LiO (lithium peroxide) (C2/m, No. 12), uniaxially strained by -3.6% along [010] | PBEsol | calculated lowest direct bandgap 2.719 eV; vs measured: unstrained LiO (P63/mmc): optical gap = 3.0 eV (powder, 295 K, UV/Vis diffuse reflectance)
Cs2Al2Sb2S (C2/m, No. 12) | r2SCAN | calculated E_gap 1.18 eV
B5N4As (Imm2, No. 44) | HSE06 (remark: doubtful) | calculated lowest direct bandgap 0.324 eV
Ba3Ti2S7 (I4/mmm, No. 139), external pressure of 2 GPa | optPBE-vdW | calculated E_gap 0.00 eV
TaZrVN3 (P-6), on the lattice of TaNbVN3 | PBEsol | product of resistivity and electron mean free path along the c direction 12.51 10⁻¹⁶ Ω m²
scheelite strontium tungstate, uniaxially strained by -0.8% along [110] | PET-MAD-S 1.6 (machine-learned potential) | mean atomic volume 14.6 Å^3/atom
NiAlO3 (R-3) | r2SCAN | frequency of the lowest Γ-point optical mode (negative values denote imaginary frequencies) -175.7 cm-1
Ga4PN2Sb (R3m, No. 160) | HSE06 (remark: doubtful: the cells may differ in a second way, such as a distortion that only some of them made, so their differences needn't come from the stated change) | near-Fermi-level density of states (DOS, window half-width ≈ 0.2 eV) 0.166 states/eV per atom
Nb4VW3Al4 (P2/m, No. 10) | N12 | mean atomic volume 16.1 Å^3/atom
Mo2S2SeTe (Cm, No. 8) | LDA (remark: doubtful) | CBM effective mass 0.62 m_0
Nb2O2IBr3 (P1, No. 1), uniaxially strained by +1% along [010] | r2SCAN+D3(BJ) | unit-cell parameter a 3.881 angstrom | lattice constant b 7.245 angstrom | lattice parameter c 7.351 angstrom | volumetric mass density 5.026 g/cm^3 | mean nearest-neighbour distance 2.255 angstrom | minimum first-shell distance around O 1.821 angstrom
Ag3Tl3Te5Se (Cm, No. 8) | PBEsol | bulk modulus B 53 GPa
Hf2Ru6B (Fm-3m), on the lattice of Nb2Ru6B | HSE12 | near-Fermi-level density of states (DOS, window half-width ≈ 0.2 eV) 0.707 states/eV per atom
V3Mo3Ni2 (R32) | HSE06 | magnetic moment 0.38 μ_B/atom
Cs2SnI3Br (I4mm) | HSE06 | calculated lowest direct bandgap 1.368 eV | harmonic average of the effective mass of holes over crystal directions 0.142 m_0
CsRbC2N2 (Pmm2, No. 25) | r2SCAN | mean atomic volume 29.1 Å^3/atom
anatase-type ZrO2 (I41/amd) | DD-RSH-CAM | calculated E_gap 6.92 eV; vs measured: ZrO2 (phase not stated): band gap = 5.8 eV (gate oxide)
Li2TeS3 (Cc, No. 9) | mBEEF (remark: doubtful) | CBM effective mass 0.52 m_0
B11 TiCu, (100)-plane biaxial strain: +2.4% | GAM (remark: without LO-TO splitting) | highest optical phonon frequency at Γ 302 cm-1
CuNiSb (P4/nmm, No. 129) | PET-OMat-S (machine-learned potential) | ΔEf -0.11 eV atom⁻¹
TiRhNiCu (Pmmm, No. 47) | r2SCAN (remark: without LO-TO splitting) | highest optical phonon frequency at Γ 265 cm-1
delafossite YCuO2 (R-3m), +2% biaxial strain in the (11-20) plane | r2SCAN | unit-cell parameter a 3.572 angstrom | lattice parameter c 17.34 angstrom | volumetric mass density 4.884 g/cm^3 | mean nearest-neighbour distance 1.948 angstrom | minimum first-shell distance around Y 2.291 angstrom | longest Y–neighbour distance in the first coordination sphere 2.322 angstrom; vs measured: unstrained YCuO2 (3-layer polytype, R-3m): a = 3.53, c = 17.13 Å (powder)
MoN2F4 (P-1, No. 2), external pressure of 1 GPa | N12-SX | highest spin magnetic moment among all atomic sites 1.738 μ_B
TaWAl2 (Pm) | HSE06 | near-Fermi-level density of states (DOS, window half-width ≈ 0.2 eV) 0.291 states/eV per atom | average vF 6.417 10⁵ m/s | GH 88.29 GPa | E_Hill 228.5 GPa | ν (Hill average) 0.294 | longitudinal wave velocity of the polycrystalline aggregate 5.250 km s⁻¹